Calculated properties

PBE0@PBE predicts that BaPbZr2O6 (space group Amm2) has a theoretical E_gap of 5.8 eV.

Experiment gives unstrained CdAs2 (I4122) a band gap of 1.0 eV (298 K). B3LYP predicts that CdAs2 (space group I4_122) (ε_biax = +2% in the (001) plane) has a theoretical E_gap of 1.0 eV.

DFT (PBE) predicts that ordered Ba0.5Sr0.5TiO3 (space group P4/mmm) (-0.5% axial strain in the [001] direction) has a ΔE vs. the undeformed cell of 0.283 meV/atom and a uniaxial normal stress (compression negative) of -1.239 GPa.

CHGNet 0.3.0 (machine-learned potential) gives CaNi4O8 (space group R-3m) (-1.2% biaxial strain in the (0001) plane) a mean atomic volume of 12 Å³ per atom.

HSE06@PBE predicts that spinel Na2WO4 (ε_biax = +2.4% in the (001) plane) has a theoretical E_gap of 6.3 eV.

DFT (r2SCAN) gives a 2D sheet of ordered In0.75Ga0.25Se0.75S0.25 (-0.75% equibiaxial in-plane strain) a lowest Γ-point phonon frequency excluding acoustic modes (imaginary reported as negative) of 44.06 1/cm.

SCAN predicts that MnFeSb (space group P-62m) (at the lattice parameters of MnFeAs) has a N(E) within ~0.2 eV of E_F of 0.294 states/eV per atom, a spin polarization near the Fermi level of -1.22 % and a maximum local spin moment of 3.171 μB.

SevenNet-0 (machine-learned potential) gives Cs2FCl (space group R-3m) a mean atomic volume of 36 Å³ per atom.

DFT (PBEsol) predicts that In2GeSiO7 (space group Cm) (-2% axial strain in the [010] direction) has a lattice parameter a of 6.643 angstrom, a length of lattice vector b of 8.595 angstrom, a cell length c of 4.879 angstrom, a mass density of 5.385 g/cm^3, an average nearest-neighbor distance of 1.761 angstrom and a shortest Si–X distance (X in the first shell) of 1.615 angstrom.

When MoS2 (R3m) is measured, the volume is 17.73 Å³/atom (diffraction). DFT (LDA) gives 3R-MoS2 (space group R3m) a mean atomic volume of 17 Å³ per atom.

DFT (PBEsol) gives ordered Ga0.75Al0.25P (space group P3m1) (+1% axial strain in the [0001] direction) (remark: without LO-TO splitting) a highest phonon wavenumber at q = 0 (without LO–TO splitting) of 437 1/cm.

DFT (r2SCAN) gives ordered GaP0.2Sb0.8 (space group P4/mmm) (pressure: 6 GPa) a lattice parameter a of 3.498 angstrom, a mass density of 7.248 g/cm^3, an average nearest-neighbor distance of 2.890 angstrom, a longest Sb–neighbour distance in the first coordination sphere of 3.498 angstrom and a relative volume variation of -8.578 %.

DFT (LDA) gives CrWB2 (space group Amm2) (+1.2% biaxial strain in the (100) plane) a longest B–neighbour distance in the first coordination sphere of 1.785 angstrom and a strain along the (100) plane normal of -0.780 %.

SevenNet-0 (machine-learned potential) gives ordered Zr0.25Ti0.75O2 (space group Pmmm) a mean atomic volume of 11 Å³ per atom.

MACE-MPA-0 (machine-learned potential) gives TiWAl4 (space group Amm2) (remark: without LO-TO splitting) a highest phonon wavenumber at q = 0 (without LO–TO splitting) of 342 1/cm.

DFT (PBEsol) predicts that Pb2RuSnO6 (space group P4/mmm) has a theoretical E_gap of 0.0 eV.